DFT results

DFT-r2SCAN predicts that 3R-AgInO₂ (remark: without LO-TO splitting) has a highest phonon wavenumber at q = 0 (without LO–TO splitting) of 610 cm⁻¹. In experiments on AgInO2 (R-3m), the highest zone-centre phonon is 614 cm⁻¹ (3-layer polytype, powder, Raman).

DFT-PBEsol gives Al4As3P (P-43m) (remark: without LO-TO splitting) a highest phonon wavenumber at q = 0 (without LO–TO splitting) of 396 cm⁻¹.

MACE-MPA-0 (machine-learned potential) predicts that ordered W₀.₅Mo₀.₅O₃ (P4mm) (under 6 GPa) (remark: without LO-TO splitting) has a highest phonon wavenumber at q = 0 (without LO–TO splitting) of 1008 cm⁻¹.

Vashishta (force field) gives wurtzite InP (under 1.5 GPa) (remark: without LO-TO splitting) a highest phonon wavenumber at q = 0 (without LO–TO splitting) of 366 cm⁻¹. In the lab, InP (F-43m) shows a highest zone-centre phonon of 304 cm⁻¹ (at room temperature, by Raman scattering, on a single crystal).

SevenNet-l3i5 (machine-learned potential) gives SrCeNiO₄ (I4mm) (remark: without LO-TO splitting) a highest phonon wavenumber at q = 0 (without LO–TO splitting) of 634 cm⁻¹.

MACE-MPA-0 (machine-learned potential) predicts that CuAl₅ (P-3m1) (-1.5% axial strain in the [0001] direction) (remark: without LO-TO splitting) has a highest phonon wavenumber at q = 0 (without LO–TO splitting) of 277 cm⁻¹.

PBE+D3(BJ) gives ordered W₀.₅Mo₀.₅S₂ (P-6m2) (+0.5% (0001) biaxial strain) (remark: without LO-TO splitting) a highest phonon wavenumber at q = 0 (without LO–TO splitting) of 464 cm⁻¹.

MEAM (force field) predicts that rocksalt TiN (-0.5% axial strain in the [001] direction) (remark: without LO-TO splitting) has a highest phonon wavenumber at q = 0 (without LO–TO splitting) of 476 cm⁻¹.

MACE-MPA-0 (machine-learned potential) gives MnFePtNi₉ (P3m1) (remark: without LO-TO splitting) a highest phonon wavenumber at q = 0 (without LO–TO splitting) of 266 cm⁻¹.

DFT-PBE predicts that BTaC2 (R3m) (remark: without LO-TO splitting) has a highest phonon wavenumber at q = 0 (without LO–TO splitting) of 796 cm⁻¹.

DFT-PBEsol gives ordered Si₀.₅Ge₀.₅ (P3m1) (+0.75% axial strain in the [0001] direction) (remark: without LO-TO splitting) a highest phonon wavenumber at q = 0 (without LO–TO splitting) of 477 cm⁻¹. Measurements on Si0.5Ge0.5 (diamond-type random alloy, Fd-3m) find a highest zone-centre phonon of 490 cm⁻¹ (film, 300 K, Raman scattering).

PET-MAD-S 1.6 (machine-learned potential) gives MgN₂ (I4/mmm) (remark: without LO-TO splitting) a highest phonon wavenumber at q = 0 (without LO–TO splitting) of 1635 cm⁻¹.

PBE+D3(BJ) predicts that WZ AlAs (remark: without LO-TO splitting) has a highest phonon wavenumber at q = 0 (without LO–TO splitting) of 364 cm⁻¹. Measurements on AlAs (zinc blende, F-43m) find a highest zone-centre phonon of 363 cm⁻¹ (Raman).

MACE-MPA-0 (machine-learned potential) gives Pb2ZrTiO6 (Pmm2) (remark: doubtful: it relaxed to a cell whose proportions differ from the given one's by over 8%; without LO-TO splitting) a highest phonon wavenumber at q = 0 (without LO–TO splitting) of 739 cm⁻¹.

MACE-MPA-0 (machine-learned potential) gives CoMnVS₄ (Imma) (remark: without LO-TO splitting) a highest phonon wavenumber at q = 0 (without LO–TO splitting) of 293 cm⁻¹.

DFT-PBE gives CaCdZnS₃ (P3m1) (+2% (0001) biaxial strain) (remark: without LO-TO splitting) a highest phonon wavenumber at q = 0 (without LO–TO splitting) of 321 cm⁻¹.

PET-MAD-S 1.6 (machine-learned potential) gives ordered Sn₀.₂₅Ge₀.₁₂₅Si₀.₆₂₅ (P3m1) (remark: without LO-TO splitting) a highest phonon wavenumber at q = 0 (without LO–TO splitting) of 472 cm⁻¹.

PET-MAD-S 1.6 (machine-learned potential) gives ordered In₀.₅Ga₀.₅As₀.₅Sb₀.₅ (Pmm2) ((001) plane strained biaxially by +3%, remaining dimensions unchanged) (remark: without LO-TO splitting) a highest phonon wavenumber at q = 0 (without LO–TO splitting) of 210 cm⁻¹.

DFT-PBEsol predicts that MgPbS2 (Pmmn) (remark: without LO-TO splitting) has a highest phonon wavenumber at q = 0 (without LO–TO splitting) of 272 cm⁻¹.

PBE+D3(BJ) gives Na₄SrSe₂F₂ (P4/mmm) (remark: without LO-TO splitting) a highest phonon wavenumber at q = 0 (without LO–TO splitting) of 282 cm⁻¹.

DFT-PBEsol gives MgZn₂O₃ (I-4m2) (+1% (100) biaxial strain) (remark: without LO-TO splitting) a highest phonon wavenumber at q = 0 (without LO–TO splitting) of 574 cm⁻¹.

PET-OMat-S (machine-learned potential) predicts that δ-TiH₂ (Fm-3m) (-0.75% (110) biaxial strain) (remark: without LO-TO splitting) has a highest phonon wavenumber at q = 0 (without LO–TO splitting) of 1289 cm⁻¹.

DFT-PBE gives GaBP2 (R3m) (remark: without LO-TO splitting) a highest phonon wavenumber at q = 0 (without LO–TO splitting) of 711 cm⁻¹.

DFT-PBEsol predicts that ordered Cs₀.₅Rb₀.₅BiF₄ (P2/m) (remark: without LO-TO splitting) has a highest phonon wavenumber at q = 0 (without LO–TO splitting) of 421 cm⁻¹.